| Crystal | Space group | Case | Theory | Remark | Result | experiment |
|---|---|---|---|---|---|---|
| triclinic ordered In₀.₆₂₅Al₀.₃₇₅As₀.₇₅Sb₀.₂₅ | P1 | neutral Sb-on-In antisite (Sb_In) (site 5 of 5), 32-atom cell | PBE0 | - | computed widest gap near the Fermi level 0.809 eV; computed gap between filled and empty levels 0.809 eV | - |
| tetragonal AsLa₂Te | P4/mmm | neutral interstitial Te (Teᵢ), 32-atom cell | r2SCAN+SOC | - | density of states within about 0.4 eV of the Fermi level 0.390 states/eV per atom | - |
| tetragonal IrPt₈ (110) | I4/mmm | 5.9 Å film | r2SCAN+SOC | - | computed band gap 0.00 eV | - |
| Mg2ZnTe3 | Cc | I substituting for Te (site 2 of 3), 4.17% I | SOGGA | - | computed widest gap near the Fermi level 1.906 eV; computed gap between filled and empty levels 0.000 eV | - |
| orthorhombic Al₂Ti (010) | Pmmn | 9.4 Å film | SG4 | doubtful: it includes the strain energy of another functional's geometry | surface energy 1.75 J/m² | - |
| defect stannite Ga₂Se₄Zn | I-42m | - | hybrid DFT (HSE06) | - | computed widest gap near the Fermi level 2.088 eV; computed gap between filled and empty levels 2.088 eV | band gap 2.44 eV (defective stannite, single crystal, 0 K, temperature-dependent optical absorption) |
| monoclinic C₅Ge₃Si₈ | Cm | Ge-site As (As_Ge) (site 1 of 3), 1 in 6 | DFT (r2SCAN) | - | density of states within about 0.4 eV of the Fermi level 0.123 states/eV per atom | - |
| Si2Te | - | neutral Si vacancy (next to 4 Si) in a sheet, 24-atom cell, Si-rich | r2SCAN+SOC | doubtful: it includes the strain energy of another functional's geometry | defect formation energy 2.58 eV | - |